Calculated properties

AlPO$_{4}$ [No. 38] by DFT (PBE) => V/N 21 A^3/atom; vs expt.: AlPO4 (P3121): volume 12.86 Å³/atom (diffraction)
cubic perovskite CsCdF₃ by r2SCAN+rVV10 => V/N 18 A^3/atom
ScWCl$_{6}$ [No. 225] by r2SCANh => V/N 29 A^3/atom
half-Heusler LiCdP by r2SCANh => V/N 19 A^3/atom